DFT results

r2SCAN meta-GGA run on Ca2ZrAu3Sn3 (space group Imm2) finished: formation energy per atom = -0.71 eV atom⁻¹
HSE06 hybrid DFT run on Cs2F6GeMn (space group No. 38) finished: calculated E_g = 5.06 eV
r2SCAN meta-GGA run on Cu2MoO5 (space group No. 8) finished: calculated density = 5.25 g cm⁻³, decomposition energy (negative if stable) = 142 meV atom⁻¹, atomization energy per atom = 4.74 eV atom⁻¹
DFT (PBE) run on TaBe3 (space group R-3m) finished: formation energy per atom = -0.23 eV atom⁻¹
r2SCAN+U run on O12V5 (space group No. 44) finished: calculated density = 3.77 g cm⁻³, decomposition energy (negative if stable) = 160 meV atom⁻¹
r2SCANh run on perovskite KO3Ta finished: calculated direct band gap = 4.07 eV, calculated band gap including spin-orbit coupling = 3.29 eV, calculated density = 7.06 g cm⁻³, decomposition energy (negative if stable) = -86 meV atom⁻¹; vs experimental value: smallest direct gap = 4.15 eV (295 K, spectroscopic ellipsometry), band gap = 3.55 eV (295 K, spectroscopic ellipsometry), density = 7.015 g/cm³ (cubic, single crystal)
HSE06 hybrid DFT run on Y2Te3 (space group C2/m) finished: calculated E_g = 0.26 eV
r2SCAN meta-GGA run on Li2MgS2 (space group P42/mcm) finished: formation energy per atom = -1.46 eV atom⁻¹
r2SCAN meta-GGA run on CaEu4N3 (space group No. 166) (remark: the magnetic order is undecided) finished: magnetization M = 3.58 μB/atom
r2SCAN meta-GGA run on Ca3Cu2Al7 (space group R-3m) finished: calculated density = 3.17 g cm⁻³, atomization energy per atom = 3.62 eV atom⁻¹, D(E_F) = 0.36 per eV per atom
r2SCAN meta-GGA run on NiOs3Si4 (space group No. 146) finished: formation energy per atom = -0.35 eV atom⁻¹
r2SCAN+U run on CoCs2F6Pd (space group No. 225) finished: maximum on-site magnetic moment = 2.61 Bohr magnetons, magnetization = 0.07 T, lowest energy among non-FM spin configurations, referenced to FM = -123 meV per magnetic atom
r2SCAN meta-GGA run on CsCd4As3 (space group R-3m) finished: magnetization M = 0.00 μB/atom
DD-RSH-CAM with spin-orbit coupling run on alpha-As2BaZn2 (space group No. 62) finished: calculated E_g = 0.64 eV; vs experimental value: As2BaZn2 (tetragonal ThCr2Si2-type (beta), I4/mmm): band gap = 0.23 eV (ceramic, four-probe dc conductivity)
r2SCAN+rVV10 run on BaS2Zn (space group No. 156) finished: atomic volume = 26.4 Å³/atom
r2SCAN meta-GGA run on Gd2Zr2N3 (space group C2/m) finished: formation energy per atom = -1.60 eV atom⁻¹
r2SCAN meta-GGA run on AgPt2Sm2 (space group No. 127), element: H finished: average binding energy of inserted H = 0.12 eV
r2SCAN+rVV10 run on F6PbZn (space group No. 148) finished: magnetization M = 0.00 μB/atom
PBEsol+U+V (U and V by linear response) run on FeO8S2Sr (space group No. 2) finished: highest PBEsol+U+V on-site magnetic moment = 3.47 Bohr magnetons
r2SCAN meta-GGA run on FeMnSc (space group No. 74) finished: calculated density = 5.55 g cm⁻³, atomization energy per atom = 4.03 eV atom⁻¹, D(E_F) = 1.051 per eV per atom
r2SCAN+rVV10 run on BaSe (space group No. 63) finished: calculated direct band gap = 2.11 eV; vs experimental value: BaSe (NaCl structure, Fm-3m): smallest direct gap = 3.66 eV (2 K, at X)
r2SCAN meta-GGA run on Li3V2B6 (space group P-6m2) finished: magnetization M = 0.00 μB/atom
r2SCAN+rVV10 run on MgMnSn (space group P4/nmm) finished: maximum on-site magnetic moment = 3.85 Bohr magnetons, magnetization = 0.00 T, magnitude of the spin polarization at the Fermi level = 0.0 %, lowest energy among non-FM spin configurations, referenced to FM = -38 meV per magnetic atom
HSE06 hybrid DFT run on Li3O4Ta (space group No. 13) finished: formation energy per atom = -2.58 eV atom⁻¹